Simulation summary

| Crystal | Space group | System | Method | Remark | Theoretical band gap E<sub>g</sub> [eV] | experimental value |
|---|---|---|---|---|---|---|
| Sr<sub>2</sub>AgHgBi<sub>2</sub> | P3m1 | (0001) biaxial strain, ε = +1.5% | r2SCAN+rVV10+SOC | - | 0.0 | - |
| CdZnS<sub>2</sub> | P-4m2 | - | GW (G0W0@PBE) | - | 2.4 | - |
| C<sub>2</sub>N<sub>4</sub>O<sub>4</sub>S<sub>3</sub> | C2/c | -3% equibiaxial strain in (001), other strain components zero | DD-r2SCANH | - | 3.8 | - |
| Na<sub>6</sub>CrFeSi<sub>2</sub>C<sub>2</sub>O<sub>14</sub> | Pm | +1.5% [010]/[100] shear strain | PBEsol+DMFT | not the ground state | 2.4 | - |
| Cs<sub>5</sub>AuO<sub>2</sub>Te | P4/mmm | ε = +1.5% along [001], all other strain components zero | ωB97X | - | 6.2 | - |
| CdHg<sub>3</sub>MgSe<sub>5</sub> | C222 | - | HSE06 hybrid DFT | - | 0.8 | - |
| Bi<sub>2</sub>STe<sub>2</sub> | P2/m | - | HSE06+D3(BJ) | - | 0.9 | Bi2STe2 (R-3m): band gap = 0.22 eV (polycrystal, from the Seebeck coefficient against temperature) |
| CO<sub>2</sub> | Cmce | - | DD-r2SCANH | - | 11.8 | - |
| CrGeF<sub>4</sub> | C2/c | at p = 3 GPa | DFT (PBEsol) | doubtful: the gap is so narrow that the bands may be crossed or inverted | 0.1 | - |
| TiSn<sub>2</sub>PtS<sub>8</sub> | Cm | at p = 4 GPa | HSE06 hybrid DFT | - | 0.0 | - |
| C<sub>6</sub>H<sub>6</sub>B<sub>2</sub>F<sub>2</sub>O<sub>4</sub> | P-1 | - | ωB97X | - | 9.1 | - |
| ZnY<sub>2</sub>SnN<sub>4</sub> | I-42m | - | MS0 | - | 0.9 | - |